DFT results

compound & space group & functional & result & experiment \\
\hline
VF$_2$ & Fm$\bar{3}$m & DFT-PBEsol & atomic volume 11 A^3/atom & VF2 (P42/mnm): volume = 12.44 Å³/atom (diffraction) \\
AlAs & - & WC & hole effective mass (harmonic mean over directions) 0.229 m0 & - \\
CuRu$_3$ & P4/mmm & SevenNet-l3i5 (machine-learned potential) & B$_0$ 291 GPa & - \\
MgZnSe2 & Cm & PET-OMAD-S (machine-learned potential) & Hill shear modulus 18.43 GPa; isotropic Young's modulus in the Voigt–Reuss–Hill (VRH) scheme 49.58 GPa; highest phonon frequency at q = 0 for the cell used in the calculation 302.5 cm⁻¹; mixing energy relative to ZnSe and MgSe in the P63mc structure 15.71 meV atom⁻¹; ν$_H$ 0.345; v$_L$ (polycrystal) 4.285 km s⁻¹ & - \\